Calculated properties

Within GGA-PBEsol, a neutral Sc-on-In antisite in ScInGaAlN4 (P2/m) (32-atom cell) is found to have a theoretical widest band gap in the vicinity of the Fermi level of 1.932 eV and a theoretical ε(lowest unoccupied) − ε(highest occupied) of 1.932 eV.
Within r²SCAN, neutral antisite Hf on the Si sublattice (next to 6 Hf and 2 Si) in ZrSi2-type hafnium disilicide (cell size N_atoms = 30) is found to have a mean outward relaxation of the nearest neighbours around the defect of 0.038 Å and a largest atomic shift in the host crystal of 0.237 Å.
a RuGe2(111) slab (#225) (thickness t = 10.2 Å) was studied in GGA-PBEsol, where its vacuum work function equals 4.5 eV.
Within PBE+D3(BJ), a 2D slab of Mo2SeS3 (#8) (N = 2 layers) is found to have a theoretical minimum direct energy gap of 1.562 eV.
Mn3Cu3Sn2 (#38) was studied in r²SCAN, where its theoretical VBM–CBM gap equals 0.0 eV.
Within r²SCAN+D3(BJ), a neutral Te vacancy in Sn2S2SeTe (P3m1) (24-atom cell) is found to have a density of states within about 0.4 eV of the Fermi energy of 0.279 states/eV per atom.
A 2D slab of Pb2Ge2SSe2Te was studied in HSE06@PBE (remark: doubtful), where its electron affinity χ equals 3.1 eV.
Within GGA-PBEsol, the (010) surface of YPb2VO6 (Amm2) (12.4 Å film) is found to have a nearest-neighbor distance averaged over all atoms of 1.970 Å, a height difference between the highest and lowest nuclei in the film of 11.88 Å and a separation of the closest pair of atoms of 1.632 Å.
The (010) surface of GeSnO4 (Cmmm) (6.6 Å film) was studied in HSE06@PBE, where its electron affinity χ equals 6.1 eV.
Neutral antisite Ga on the In sublattice (site 1 of 2) in In2Ga2AlAs5 (#160) (cell size N_atoms = 40) was studied in GGA-PBEsol, where its mean outward relaxation of the nearest neighbours around the defect equals -0.128 Å and its largest atomic shift in the host crystal equals 0.165 Å.
SnGeSi2O8 (#71) was studied in MACE-MPA-0+D3(BJ) (machine-learned potential), where its polycrystalline transverse sound velocity equals 5.070 km/s and its Debye temperature (elastic) equals 794.6 K.
Zr substituting for La (site 1 of 5) in La5YO9 (P3m1) (6.67% Zr) was studied in LDA, where its theoretical widest band gap in the vicinity of the Fermi level equals 3.543 eV and its theoretical ε(lowest unoccupied) − ε(highest occupied) equals 0.000 eV.
Within r²SCAN+rVV10, a 2D slab of WMoSe4 (#59) (1L) is found to have a theoretical VBM–CBM gap of 1.7 eV. In experiments on Mo0.5W0.5Se2 (monolayer, P63/mmc), the optical gap is 1.57 eV (monolayer, 300 K, photoluminescence).
Within LDA, neutral antisite P on the Ga sublattice (site 2 of 2) in Ga2AlP3 (#156) (cell size N_atoms = 24) is found to have a mean outward relaxation of the nearest neighbours around the defect of -0.024 Å and a largest atomic shift in the host crystal of 0.133 Å.
Ba2ZrSi2O8 (#100) was studied in LDA, where its CBM effective mass equals 0.51 m0.
Neutral antisite Zn on the Cd sublattice (site 1 of 3) in ZnCd3S4 (#8) (32-atom host supercell, chemical potentials taken from the elemental phases) was studied in SevenNet-0 (machine-learned potential), where its formation energy equals -0.3 eV.